Simulation summary

With r2SCAN meta-GGA, we obtain for V3W5Cu2 (P21/m, monoclinic) an average volume per atom of 14.3 Å3/atom.
With r2SCAN meta-GGA, we obtain for RbPO3 (P212121, orthorhombic) an average volume per atom of 16.6 Å3/atom. Experiment gives RbPO3 (P21/c) a volume of 16.50 Å³/atom (diffraction).
Calculations on MoSe (Pmm2) (no spin) with r2SCAN+rVV10 yield an average volume per atom of 19.9 Å3/atom.
With HSE06 hybrid DFT, we obtain for Ca2Cu2Te3 (R-3m, rhombohedral) an average volume per atom of 26.5 Å3/atom.
With r2SCAN meta-GGA, we obtain for CdBeO2 (P-421m) an average volume per atom of 10.2 Å3/atom.
With r2SCAN+U+rVV10, we obtain for Ni3SnO5 (C2, monoclinic) an average volume per atom of 10.5 Å3/atom.
With r2SCAN+rVV10, we obtain for InGaSe (P3m1, trigonal) an average volume per atom of 23.6 Å3/atom.
With r2SCAN+rVV10, we obtain for Ir2VO7 (Pnma) an average volume per atom of 11.2 Å3/atom.
With r2SCAN meta-GGA, we obtain for VMn7C2 (P4/mmm, tetragonal) an average volume per atom of 12.6 Å3/atom.
Calculations on Sc2MgGeP4 (Pm, monoclinic) with r2SCAN+rVV10 yield an average volume per atom of 20.0 Å3/atom.
Calculations on BaSnSb2S6 (C2/c) with r2SCAN+rVV10 yield an average volume per atom of 27.0 Å3/atom.
Calculations on TiSi3 (P4/nmm, tetragonal) with r2SCAN meta-GGA yield an average volume per atom of 14.8 Å3/atom.
Calculations on BaHfWO6 (P-1, triclinic) with r2SCAN meta-GGA yield an average volume per atom of 15.0 Å3/atom.
Calculations on Ba2O(O2) (P63/mmc, hexagonal) with r2SCAN meta-GGA yield an average volume per atom of 20.0 Å3/atom.
Calculations on KAl2SbO6 (C2/m) with r2SCAN meta-GGA yield an average volume per atom of 13.1 Å3/atom.
With r2SCAN meta-GGA, we obtain for GdAlO2 (P-3, trigonal) an average volume per atom of 12.7 Å3/atom.
With r2SCAN+rVV10, we obtain for ordered SnSe0.5S0.5 (P21/m, monoclinic) an average volume per atom of 25.8 Å3/atom.
With r2SCAN meta-GGA, we obtain for ScWCu2C (P1, triclinic) an average volume per atom of 13.3 Å3/atom.
With r2SCAN+rVV10, we obtain for Zr2O4(CO2) (P-1, triclinic) an average volume per atom of 12.2 Å3/atom.
Calculations on B6As (Pmna) with r2SCAN+rVV10 yield an average volume per atom of 9.5 Å3/atom.
Calculations on GeV3OS4 (Amm2, orthorhombic) with r2SCAN+rVV10 yield an average volume per atom of 15.3 Å3/atom.
Calculations on LaVF7 (Pmmn, orthorhombic) with r2SCAN+U+rVV10 yield an average volume per atom of 11.7 Å3/atom.
With r2SCAN meta-GGA, we obtain for Fe8C (I4/mmm, tetragonal) an average volume per atom of 11.2 Å3/atom.
With r2SCANh, we obtain for Ba5TeS4 (R-3m) an average volume per atom of 35.0 Å3/atom.